Computed values

Task: estimate the PBEsol result for Sr2CaMoO6 [Fm-3m] (at 8 GPa) (remark: doubtful).
Answer: hole eff. mass (directional harmonic avg.) 1.469 mₑ

Q: What does LDA give for BiCuSbCl [P3m1, #156] (under an applied pressure of 1 GPa)?
A: The average volume per atom is 27.6 Å3/atom.

Q: What does PET-OMAD-S (machine-learned potential) give for Hf3TaTi2N6 [C2/m]?
A: The incompressibility is 280 GPa.

Task: estimate the MACE-MPA-0 (machine-learned potential) result for tin(II) oxide (SnO) [F-43m, #216] (remark: doubtful: it includes the strain energy of another functional's geometry).
Answer: energy relative to the Cmc21 phase 378.2 meV/atom

Q: What does PBE give for TiPtNi2Si4 (titanium platinum nickel silicide) [Pm, #6]?
A: The electronic DOS in a window of about ±0.2 eV centered on the Fermi energy is 0.340 states/eV per atom.

Q: What does PBEsol give for B3 zinc monoxide (+3% uniaxial deformation along [111], cell otherwise fixed)?
A: The E(ε) − E(0) is 7.186 meV/atom and the uniaxial tensile stress (negative in compression) is 6.771 GPa.

Q: What does PBE give for PbTlClI2 [P4/mmm, #123] (under an applied pressure of 4.5 GPa)?
A: The computed bandgap energy is 0.17 eV.

Experimentally, Cr2AlC (P63/mmc) has a band gap of 0 eV (a metal, no gap).
Q: What does WC give for chromium aluminium carbide MAX phase?
A: The computed bandgap energy is 0.00 eV.

Q: What does PBE give for Ti2MoIrSi4 [Pm] (-4.5% biaxial strain in the (001) plane)?
A: The E(ε) − E(0) is 42.17 meV/atom and the mean in-plane stress (negative in compression) is -10.34 GPa.

Q: What does LDA give for Hg2AsBr [R3m, #160] (with the lattice vectors of Hg2AsI) (remark: without LO-TO splitting)?
A: The highest Γ-point phonon frequency is 192 1/cm.

Task: estimate the r²SCAN result for LiNi2AlO4 (lithium nickel aluminum oxide) [P4/nmm, #129].
Answer: largest atomic spin magnetic moment 0.000 Bohr magnetons

Task: estimate the LDA result for NaMoN3 [Pm-3m].
Answer: mass density 4.439 g/cm³, avg. NN distance r_NN 2.122 angstrom, lattice constant a 3.920 angstrom and mean distance between the nitrogen site and the 2 closest atoms 1.960 angstrom

Experiment gives BeSe (zincblende, F-43m) a smallest direct gap of 5.5 eV (direct gap at zone centre).
Q: What does HSE06@PBE give for wurtzite beryllium selenide?
A: The computed E_g (direct) is 4.934 eV.

Task: estimate the PBEsol result for a two-dimensional structure of aluminium monoselenide (AlSe) (uniaxially strained by +1.5% along a shortest lattice vector).
Answer: computed E_g (direct) 2.423 eV

Q: What does PET-OMat-S (machine-learned potential) give for Li2CuTeS3I [Cm] (+2% biaxial strain in the (010) plane)?
A: The average volume per atom is 24.8 Å3/atom.

Q: What does PET-MAD-S 1.6 (machine-learned potential) give for intermetallic Li2CuBi [Fm-3m, #225] (under an applied pressure of 12 GPa) (remark: without LO-TO splitting)?
A: The highest Γ-point phonon frequency is 425 1/cm.

Task: estimate the PBEsol result for Cr3TaCN3 [P3m1] (-0.8% uniaxial strain along [0001]).
Answer: lattice constant a 2.767 angstrom, length of lattice vector c 10.47 angstrom, mass density 9.348 g/cm³, avg. NN distance r_NN 2.036 angstrom, min. N–1NN distance 2.013 angstrom and maximum first-shell bond length around nitrogen 2.181 angstrom

Task: estimate the PBE result for ordered Zn0.5Cd0.5WO4 [P2, #3] (ε_[100] = -0.8%, uniaxial) (remark: doubtful).
Answer: hole eff. mass (directional harmonic avg.) 1.219 mₑ

Task: estimate the vdW-DF-C09 result for Zr4WC5 [R-3m] (-1% biaxial strain in the (0001) plane).
Answer: electronic DOS in a window of about ±0.2 eV centered on the Fermi energy 0.238 states/eV per atom, E(ε) − E(0) 3.691 meV/atom and mean in-plane stress (negative in compression) -5.227 GPa

Q: What does PBE give for ordered Mg0.4Cd0.6Se0.2Te0.8 [Cm, #8] (+3% uniaxial deformation along [010], cell otherwise fixed)?
A: The avg. NN distance r_NN is 2.789 angstrom, the min. Cd–1NN distance is 2.729 angstrom and the maximum first-shell bond length around cadmium is 2.892 angstrom.

Experiment gives unstrained ZnTe (zincblende, F-43m) a band gap of 2.28 eV (300 K).
Q: What does AM05 give for zinc telluride (ZnTe) [F-43m, #216] (ε_biax = +1.5% in the (001) plane)?
A: The computed bandgap energy is 0.91 eV.

Task: estimate the PET-OMAD-S (machine-learned potential) result for HfTa2Nb2C5 (hafnium tantalum niobium carbide) [Cm, #8] (ε_biax = +1.6% in the (001) plane).
Answer: average volume per atom 11.4 Å3/atom

Q: What does revPBE give for Ba2SnTiO6 [Pmm2]?
A: The average volume per atom is 14.5 Å3/atom.

Task: estimate the r²SCAN result for ordered Si0.5Ge0.5 [P3m1, #156] (ε_biax = -1% in the (10-10) plane).
Answer: hole eff. mass (directional harmonic avg.) 0.143 mₑ, E(ε) − E(0) 2.643 meV/atom and mean in-plane stress (negative in compression) -2.006 GPa

Q: What does LDA give for a two-dimensional structure of chromium diselenide (CrSe2) (uniaxially strained in-plane by +1%, normal to a shortest lattice vector)?
A: The electronic DOS in a window of about ±0.2 eV centered on the Fermi energy is 0.876 states/eV per atom, the spin polarization near the Fermi level is 88.80 %, the largest atomic spin magnetic moment is 2.272 Bohr magnetons, the E(ε) − E(0) is 0.482 meV/atom and the uniaxial stress as force per unit width (positive for tension) is 0.561 N/m.

Q: What does PBE+D3 give for intermetallic LuIn3 [Pm-3m, #221] (-3.6% (001) biaxial strain, out-of-plane dimension fixed) (remark: doubtful)?
A: The mean carrier speed at the Fermi energy is 7.011 10⁵ m/s.

Task: estimate the PBEsol result for In2As2AlP5 [R3m].
Answer: electronic DOS in a window of about ±0.2 eV centered on the Fermi energy 0.143 states/eV per atom

Task: estimate the vdW-DF2 result for PbCd4Se5 [Imm2] (remark: doubtful).
Answer: m_e* 0.60 mₑ

Q: What does r²SCAN give for LuSc4N5 (lutetium scandium nitride) [I4/m, #87] (remark: doubtful: the gap is so narrow that the bands may be inverted)?
A: The hole eff. mass (directional harmonic avg.) is 0.348 mₑ.

Q: What does PBE+D3(BJ) give for LaVS4 (lanthanum vanadium sulfide) [P2/m, #10] (with the lattice vectors of LaVSe4)?
A: The magnetization M is 0.33 Bohr magnetons per atom.

As measured, unstrained PbSnF4 (fluorite, Fm-3m) has a band gap of 3.5 eV (quenched to room temperature).
Q: What does SCAN give for lead tin tetrafluoride (PbSnF4) [C222_1, #20] (ε_biax = +2% in the (010) plane)?
A: The computed E_g (direct) is 3.548 eV.

Q: What does PBEsol give for In2GaAlSb4 [P3m1] (+2.4% biaxial strain in the (0001) plane)?
A: The E(ε) − E(0) is 10.68 meV/atom and the mean in-plane stress (negative in compression) is 2.196 GPa.